First-principles data

ScHfFe4 in F-43m / r²SCAN / bulk modulus 138 GPa
monoclinic WTl2O6 in P2/c / r²SCAN+rVV10 / D_calc 9.88 g cm⁻³ / energy relative to competing phases 27 meV atom⁻¹ / cohesive energy (E_coh) 4.84 eV/atom
(001)-oriented tetragonal AuNb3 surface in P4/mmm / r²SCAN (remark: on the Nb side of (001), next to Nb) / E_ads(dissociated H2O, adjacent fragments, r2SCAN) -2.39 eV
tetragonal RuZn8Mg31O40 in P4/mmm / HSE06 / calculated fundamental gap including spin–orbit effects 2.59 eV
rhombohedral NbCrCoNiO6 in R-3 / r²SCAN+rVV10 / calculated band gap 1.09 eV
trigonal MgYNaGe2Se6 in P312 / HSE06 / calculated minimum direct energy gap 2.61 eV / calculated fundamental gap including spin–orbit effects 2.54 eV
orthorhombic ZrInCuSeS2 in Cmcm / r²SCAN / formation energy -1.05 eV/atom
ZnSc2Se4 in Fd-3m / r²SCAN+rVV10 / G-modulus 30 GPa / Young's modulus E 78 GPa
trigonal In18Zr36N19 in P3m1 / r²SCAN / D_calc 7.37 g cm⁻³ / energy relative to competing phases 44 meV atom⁻¹ / cohesive energy (E_coh) 5.85 eV/atom / DOS(EF) 0.37 per eV per atom
(11-20)-oriented rhombohedral Ir2OsTi2Ge2 surface in R3m / r²SCAN / E_surf 2.07 J m-2
triclinic Cu16Se3S5 in P1 / HSE06 / calculated band gap 0.61 eV
monoclinic Nb2O9C2 in C2/m / HSEsol / net spin moment 0.00 Bohr magnetons per atom
monoclinic SnHgCu2TeS3 in Cm / the study of doping limits (r²SCAN, against HSE06's band edges) / CBM energy minus n-type Fermi-level pinning energy -0.19 eV / p-type doping limit relative to the valence band maximum 0.03 eV
Al4SnO8 in P-1 / r²SCAN / formation energy -2.86 eV/atom
(11-20)-oriented hexagonal Zr2Th surface in P6/mmm / r²SCAN / E_surf 1.46 J m-2
monoclinic La4Si2O8NF in P21 / an estimate of Ce³⁺'s light (r²SCAN+U ΔSCF and a learned potential's force constants) / Ce(III) luminescence Stokes shift (est.) 0.51 eV / est. emission FWHM per band (Ce³⁺ doublet, 300 K) 303 meV